| Crystal | Symmetry | Case | Theory | Remark | Highest-frequency Γ mode without LO–TO splitting [cm⁻¹] | observed |
|---|---|---|---|---|---|---|
| Sr$_{6}$Se$_{3}$TeS$_{2}$ | No. 12 | on the lattice of Ba6Se3TeS2 | r2SCAN | without LO-TO splitting | 167 | - |
| SrHgO2 | P63/mmc | on the lattice of CaHgO2 | PBEsol | without LO-TO splitting | 807 | - |
| Al$_{3}$RhS$_{6}$ | No. 148 | +0.8% uniaxial strain along [0001] | r2SCAN | without LO-TO splitting | 397 | - |
| NbCo$_{2}$Si$_{2}$ | No. 139 | +2.4% biaxial strain in the (100) plane | PBEsol | without LO-TO splitting | 525 | - |
| Mo$_{4}$TiNb$_{3}$ | No. 123 | - | r2SCAN | without LO-TO splitting | 277 | - |
| ordered Hf$_{0.5}$Zr$_{0.5}$S$_{2}$ | No. 10 | -1% uniaxial strain along [010] | HSE06+D3 | without LO-TO splitting | 357 | - |
| Sn$_{3}$Pb$_{3}$SeS$_{5}$ | No. 8 | +1.5% biaxial strain in the (100) plane | HSE06 | without LO-TO splitting | 241 | - |
| InScTe$_{2}$ | No. 166 | - | PBEsol | without LO-TO splitting | 241 | - |
| NiMoTi$_{2}$ | No. 123 | - | PET-OMAD-S (machine-learned potential) | without LO-TO splitting | 297 | - |
| AlTa$_{2}$ | No. 139 | - | rev-vdW-DF2 | without LO-TO splitting | 304 | - |
| AlK$_{2}$F$_{6}$ | No. 164 | - | WC | without LO-TO splitting | 570 | - |
| PdPtSr$_{4}$ | No. 12 | on the lattice of Ba4PtPd | PET-OMat-S (machine-learned potential) | without LO-TO splitting | 158 | - |
| antifluorite Mg$_{2}$Si | - | at 1.5 GPa | PET-MAD-S 1.6 (machine-learned potential) | without LO-TO splitting | 297 | Mg2Si (Fm-3m) at ambient pressure: highest zone-centre phonon = 266.9 cm⁻¹ (300 K, infrared-active TO mode) |
| Cu$_{3}$AsTe$_{2}$Se$_{2}$ | No. 5 | - | SevenNet-l3i5 (machine-learned potential) | without LO-TO splitting | 196 | - |
| Zn$_{5}$MgTe$_{6}$ | No. 156 | -1.6% biaxial strain in the (10-10) plane | r2SCAN | without LO-TO splitting | 298 | - |
| InB$_{3}$N$_{4}$ | No. 6 | - | r2SCAN | without LO-TO splitting | 1235 | - |